RhCuGa2 (Cmme, No. 67), (110) surface / RPBE (remark: on (110), nearest to Rh) / RPBE activation energy for H2 dissociation from the gas phase: 0.25 eV
MgSc2HfTe6 (P-31m, No. 162) / r2SCAN+rVV10 / ρ: 5.97 g/cm^3 / cohesion energy: 4.39 eV per atom
strontium germanate (SrGeO3) (Ia-3, No. 206) / DFT-PBEsol / magnetic moment: 0.00 μB per atom
HoCo2In (Pmma) / DFT (r2SCAN) / volume: 17.8 A^3/atom
Mg16TcAs7N24 (Pm, No. 6) / r2SCANh / maximum local magnetic moment: 0.89 Bohr magnetons / saturation magnetization: 0.04 T
TaNbO5 (Pnma, No. 62) / hybrid DFT (HSE06) / computed smallest valence-to-conduction band separation at the same k-point: 4.31 eV
Ti2InPb (P4/mmm) / DFT (r2SCAN) / maximum local magnetic moment: 1.05 Bohr magnetons / saturation magnetization: 0.00 T / Fermi-level spin polarization magnitude: 0.00 % / energy gain of the FM state over the most stable alternative spin configuration: -55 meV per magnetic atom
Ca4PoSe3 (R-3m, No. 166) / DFT (r2SCAN) / ρ: 4.47 g/cm^3 / E_compound − E_competing phases: 27 meV atom⁻¹ / cohesion energy: 4.39 eV per atom
Ca6Sc2O9 (P-31m, No. 162) / DFT (r2SCAN) / bulk modulus B: 118 GPa
In3Al3SiS8 (P222) / DFT-PBEsol / heat of formation: -0.75 eV per atom
Cu2WO4 (P2/c, No. 13) / hybrid DFT (HSE06) / computed band gap: 2.76 eV; vs observed: Cu2WO4 (P1): band gap = 1.97 eV (powder, diffuse reflectance)
NdCuGe (P6_3/mmc, No. 194) / DFT (r2SCAN) / elastic modulus (E): 132 GPa